Compound	Space group	Case	Functional	Result	experiment
RbCaHfNbO6	F-43m	-	DFT-PBEsol	D$_{calc}$ 6.161 g/cm^3; average nearest-neighbour interatomic distance 2.167 Å; unit-cell edge length a 8.100 Å; mean bond length between the Rb site and its 12 nearest neighbours 2.864 Å	-
AgLiO	P6$_{3}$/mmc, no. 194	-	DFT-PBE	D$_{calc}$ 6.187 g/cm^3; average nearest-neighbour interatomic distance 2.142 Å; unit-cell edge length a 3.236 Å; c 7.743 Å; mean bond length between the Ag site and its 12 nearest neighbours 2.690 Å	-
Ti$_{3}$C$_{2}$Al MAX phase	-	-	DFT-PBEsol	D$_{calc}$ 4.331 g/cm^3; average nearest-neighbour interatomic distance 2.216 Å; unit-cell edge length a 3.051 Å; c 18.51 Å; mean bond length between the Al site and its 6 nearest neighbours 2.880 Å	density 4.2 g/cm³ (312 MAX phase), a = 3.072 Å (hexagonal MAX phase (312), synchrotron powder XRD)
stannite copper zinc germanium sulfide	I-42m, no. 121	-	DFT-r2SCAN	D$_{calc}$ 4.411 g/cm^3; average nearest-neighbour interatomic distance 2.273 Å; unit-cell edge length a 5.279 Å; c 10.63 Å; mean bond length between the S site and its 4 nearest neighbours 2.291 Å	density 4.354 g/cm³ (stannite, 300 K, X-ray), a = 5.342 Å (reported as stannite, Cu/Zn disorder likely, X-ray diffraction)
Cr4SeTe3	P4mm	-	PBE+D3(BJ)	D$_{calc}$ 6.840 g/cm^3; average nearest-neighbour interatomic distance 2.513 Å; unit-cell edge length a 3.567 Å; c 12.78 Å; mean bond length between the Cr site and its 8 nearest neighbours 2.537 Å	-
HfZrS4	C2/m	C2/m order with 67% unlike pairs	r2SCAN+D3(BJ)	D$_{calc}$ 4.909 g/cm^3; average nearest-neighbour interatomic distance 2.539 Å	-
Cs2AgPBr6	P4/mmm	-	DFT-r2SCAN	D$_{calc}$ 4.596 g/cm^3; average nearest-neighbour interatomic distance 2.851 Å; unit-cell edge length a 5.321 Å; c 11.28 Å; mean bond length between the Ag site and its 4 nearest neighbours 2.661 Å	-
Nb2O5	P2/m	-	DFT-PBE	D$_{calc}$ 4.519 g/cm^3; average nearest-neighbour interatomic distance 1.920 Å; unit-cell edge length a 3.855 Å; cell length b 3.859 Å; c 6.784 Å; lattice parameter β (conventional cell) 104.5 deg	density 4.55 g/cm³ (H-Nb2O5), a = 21.08, b = 3.83, c = 19.33 Å (298 K, powder X-ray diffraction, on the paper's own axes)